DFT results

Calculations on FrLaO2 in P63/mmc with r2SCAN yield an atomic volume of 21.9 Å^3/atom.
Calculations on Cs2BaCa2Se4 in C2/m with PET-OMAD-S (machine-learned potential) yield an atomic volume of 37.8 Å^3/atom.
Calculations on Be2SSe in P-4m2 (+1% biaxial strain in the (100) plane) with SCAN yield an atomic volume of 16.0 Å^3/atom.
With PBEsol, we obtain for CaAgP in P63/mmc an atomic volume of 20.2 Å^3/atom. Experiment gives CaAgP (P-62m) a volume of 19.93 Å³/atom (diffraction).